Computed values

BaLu2Se4 (Pnma) by DD-r²SCANH with spin-orbit coupling -> computed electronic band gap 2.40 eV
monoclinic Zn12Ti23GeO60 (Cm) by hybrid DFT (HSE06) -> computed electronic band gap 4.46 eV
CdZnTe2 (C2/m) by hybrid DFT (HSE06) -> computed electronic band gap 0.07 eV
Dy5Si2BO13 (P21/m) by DFT (r2SCAN) (remark: 4f levels left out) -> computed electronic band gap 5.38 eV
orthorhombic Zn2TiON2 (Cmc2_1) by HSE06+D3 -> computed electronic band gap 3.47 eV
hieratite (K2SiF6) by GW (G₀W₀@r²SCAN) -> computed electronic band gap 13.15 eV [experiment: optical gap = 9.6 eV (powder, 7.3 K, exciton peak in synchrotron VUV luminescence excitation spectrum)]
monoclinic Na3Mg2SbS6 (C2/m) by hybrid DFT (HSE06) -> computed electronic band gap 2.00 eV
orthorhombic CuBeGaSe3 (C222_1) by DFT (r2SCAN) -> computed electronic band gap 1.40 eV
tetragonal Ba4SbAsO (I4mm) by r²SCAN+rVV10 -> computed electronic band gap 0.92 eV
tetragonal Cu3VSe4 (I-42m) by DFT (r2SCAN) -> computed electronic band gap 0.00 eV
orthorhombic BaLaAgSe3 (Cmcm) by hybrid DFT (HSE06) -> computed electronic band gap 2.26 eV
monoclinic Mg2Sn2As3P (C2) by r²SCAN+rVV10 -> computed electronic band gap 1.18 eV
tetragonal Tl2ZnGeTe4 (I-42m) by hybrid DFT (HSE06) -> computed electronic band gap 0.70 eV
BeCdSn2As4 (I-4) by HSE06 with spin-orbit coupling -> computed electronic band gap 0.71 eV
BiAsO4 (P21/c) by an optimally tuned hybrid with spin-orbit coupling -> computed electronic band gap 4.92 eV
monoclinic Si16OS31 (C2) by B3LYP -> computed electronic band gap 4.83 eV